| Compound | Space group | System | experimental value | Method | Remark | Result |
|---|---|---|---|---|---|---|
| Ca2Cu2AsSb | Ama2, No. 40 | - | - | PBEsol | - | energy relative to the P-6m2 ordering -10.16 meV/atom |
| Sn2MgO3 | Pmn21, No. 31 | -1% biaxial strain in the (001) plane | - | BLYP | - | average electron effective mass 0.52 mₑ |
| In2Ga3As2P3 | Imm2, No. 44 | - | - | r²SCAN | - | hole effective mass m_h* harmonically averaged over directions 0.162 mₑ |
| Nb3Mo13 | Amm2 | -1.6% biaxial strain in the (001) plane | - | HSE06 | - | electronic density of states near the Fermi level (within about 0.4 eV) 0.421 states/eV per atom; E_strained − E_unstrained 11.18 meV/atom; average in-plane stress (σ_xx + σ_yy)/2 (tensile > 0) -7.623 GPa |
| CoNiAs | P4/nmm, No. 129 | - | - | PBEsol | - | cell volume per atom 12 Å³/atom |
| Zr2Hf2S7Se | Cm, No. 8 | at 2 GPa | - | SG4 | doubtful: the gap is so narrow that the bands may be crossed or inverted | computed E_g^dir 0.063 eV |
| C6H18Cr2N12 | R-3 | +0.8% uniaxial strain along [1-100] | - | rVV10 | - | maximum local spin moment 2.664 μ_B; E_strained − E_unstrained 0.042 meV/atom; uniaxial stress σ (positive in tension) 0.161 GPa |
| TiMnO3 | R3c, No. 161 | at 2.5 GPa | TiMnO3 (R-3) at ambient pressure: volume = 10.89 Å³/atom (diffraction) | r²SCAN | - | cell volume per atom 11 Å³/atom |
| AlSe2 | Pa-3, No. 205 | - | - | r2SCAN+D3(BJ) | - | D_calc 5.228 g cm⁻³; ⟨d_NN⟩ 2.541 Å; cell length a 6.171 Å; shortest distance between aluminum and a neighbouring atom 2.541 Å |
| PtMg7 | Fm-3m | - | - | r²SCAN | - | D_calc 3.859 g cm⁻³; ⟨d_NN⟩ 3.029 Å; cell length a 8.566 Å; mean distance between the magnesium site and the 12 closest atoms 3.029 Å |
| BaCa3S4 | Cmmm | - | - | BLYP | - | isotropic shear modulus μ (Hill approximation) 32.22 GPa; Hill Young's modulus E_H 79.26 GPa; ν (Hill average) 0.230; longitudinal wave speed c_L in a polycrystal 5.574 km s⁻¹; polycrystalline transverse sound velocity 3.301 km s⁻¹ |
| Rb3TaSe4 | I-43m, No. 217 | - | - | PET-OMat-S (machine-learned potential) | - | lowest optical phonon frequency at Γ (imaginary shown as negative) 33.00 cm-1 |
| Nb2C | P-3m1 | - | a = 3.128, c = 4.974 Å (Mo2C type, pseudohexagonal), density = 7.85 g/cm³ (Mo2C type, x-ray) | r²SCAN | - | cell length a 3.133 Å; cell parameter along the c axis 4.983 Å; D_calc 7.753 g cm⁻³; ⟨d_NN⟩ 2.197 Å |
| MgZnSSe | P2/m | - | - | PET-OMat-S (machine-learned potential) | - | cell volume per atom 19 Å³/atom |
| NbAu | P4/mmm, No. 123 | - | - | v2-sregTM | - | computed band gap 0.0 eV |
| Cs2AuAs | Cmcm | - | - | TASK | - | hole effective mass m_h* harmonically averaged over directions 1.249 mₑ |